Simulation summary

r2SCAN+D4 predicts that rock-salt lead(II) telluride (space group Fm-3m) has a compressional wave velocity v_p of 3.07 km/s, a shear sound velocity of 1.83 km/s and a Debye temperature of 176 K. Experimentally, PbTe (Fm-3m) has a longitudinal speed of sound of 2900 m/s (NaCl type), a transverse speed of sound of 1600 m/s (NaCl type) and a Debye temperature of 130 K (calorimetric, average over 20-260 K). LAK predicts that BaSn5 (space group P6/mmm) has a compressional wave velocity v_p of 2.65 km/s, a shear sound velocity of 1.14 km/s and a Debye temperature of 98.3 K. When it is measured, the Debye temperature is 182 K (roughly, from the low-temperature heat capacity, on a single crystal). vdW-DF-cx gives hexagonal close-packed thulium a compressional wave velocity v_p of 3.08 km/s, a shear sound velocity of 1.83 km/s and a Debye temperature of 197 K. Measurements on it find a longitudinal speed of sound of 3.009 km/s (293 K), a transverse speed of sound of 1.809 km/s (293 K) and a Debye temperature of 200 K (0 K, from elastic constants). DFT (LDA) gives BaMn2Sb2 (space group I4/mmm) a compressional wave velocity v_p of 3.42 km/s, a shear sound velocity of 1.81 km/s and a Debye temperature of 209 K. In the lab, BaMn2Sb2 (I4/mmm) shows a Debye temperature of 202 K (tetragonal ThCr2Si2-type, calorimetric, heat capacity). vdW-DF-cx gives cubic strontium difluoride a compressional wave velocity v_p of 5.20 km/s, a shear sound velocity of 2.83 km/s and a Debye temperature of 372 K. Measurements on it find a longitudinal speed of sound of 5.248 km/s (fluorite, 295 K, Hill average of single-crystal constants, ultrasonic pulse), a transverse speed of sound of 2.852 km/s (260 K, Hill average of single-crystal elastic constants) and a Debye temperature of 382 K (fluorite, low-temperature limit). rev-vdW-DF2 gives fct iron platinum a compressional wave velocity v_p of 4.80 km/s, a shear sound velocity of 2.61 km/s and a Debye temperature of 360 K. As measured, FePt (L1_0, P4/mmm) has a Debye temperature of 340 K (correlated Debye model). r2SCAN+D3 predicts that CaO (calcia) has a compressional wave velocity v_p of 8.26 km/s, a shear sound velocity of 4.97 km/s and a Debye temperature of 685 K. Experimentally, it has a longitudinal speed of sound of 8.094 km/s (300 K, isotropic average from elastic moduli), a transverse speed of sound of 4.739 km/s (rock salt, 273 K, Hill average of single-crystal constants, ultrasonic pulse) and a Debye temperature of 674.9 K (rock salt, 298 K, from elastic constants, Hill average, pulse ultrasonics). optB88-vdW gives hexagonal close-packed titanium a compressional wave velocity v_p of 6.14 km/s, a shear sound velocity of 3.12 km/s and a Debye temperature of 404 K. Measurements on it find a longitudinal speed of sound of 6130 m/s (293 K), a transverse speed of sound of 3.125 km/s (polycrystal, 295 K) and a Debye temperature of 430 K (approximate). PBE+D3 predicts that AlB2-type chromium diboride has a compressional wave velocity v_p of 10.1 km/s, a shear sound velocity of 6.14 km/s and a Debye temperature of 1028 K. Experiment gives CrB2 (P6/mmm) a Debye temperature of 726 K. optB88-vdW predicts that ZnO (zinc(II) oxide) has a compressional wave velocity v_p of 5.85 km/s, a shear sound velocity of 2.71 km/s and a Debye temperature of 395 K. In the lab, it shows a longitudinal speed of sound of 6400 m/s, or 6.4 km/s (hexagonal, point group 6mm, single crystal, extensional mode), a transverse speed of sound of 2.833 km/s (wurtzite, single crystal, 293 K, Hill average from single-crystal constants, ultrasonic pulse) and a Debye temperature of 410 K (zincite, from elastic constants). r2SCAN+rVV10 gives B1 sodium bromide a compressional wave velocity v_p of 3.62 km/s, a shear sound velocity of 2.09 km/s and a Debye temperature of 232 K. Measurements on NaBr (Fm-3m) find a longitudinal speed of sound of 3.284 km/s (298 K), a transverse speed of sound of 1.928 km/s (rock salt, 298 K, Hill average of single-crystal elastic constants, ultrasonic pulse) and a Debye temperature of 225 K (from elastic constants at 4.2 K). DFT-r2SCAN predicts that fcc Ir (space group Fm-3m) has a compressional wave velocity v_p of 5.57 km/s, a shear sound velocity of 3.26 km/s and a Debye temperature of 443 K. Experimentally, it has a longitudinal speed of sound of 5.416 km/s (cubic, 0 K), a transverse speed of sound of 3050 m/s (fcc) and a Debye temperature of 420 K (low-temperature value). vdW-DF3-opt2 predicts that AuCu3-type YbIn3 has a compressional wave velocity v_p of 3.18 km/s, a shear sound velocity of 1.82 km/s and a Debye temperature of 207 K. OFR2 predicts that γ′-Ni3Al (space group Pm-3m) has a compressional wave velocity v_p of 6.66 km/s, a shear sound velocity of 3.59 km/s and a Debye temperature of 528 K. In the lab, Ni3Al (Pm-3m) shows a Debye temperature of 438 K (from elastic constants, Leibfried method). rVV10 gives zinc-blende ZnS (space group F-43m) a compressional wave velocity v_p of 5.33 km/s, a shear sound velocity of 2.84 km/s and a Debye temperature of 342 K. As measured, it has a longitudinal speed of sound of 5.31 km/s (sphalerite, mean value for mineral), a transverse speed of sound of 2.56 km/s (sphalerite, mean value for mineral) and a Debye temperature of 315 K (zincblende). optB86b-vdW predicts that trirutile nickel tantalate has a compressional wave velocity v_p of 6.09 km/s, a shear sound velocity of 3.19 km/s and a Debye temperature of 461 K.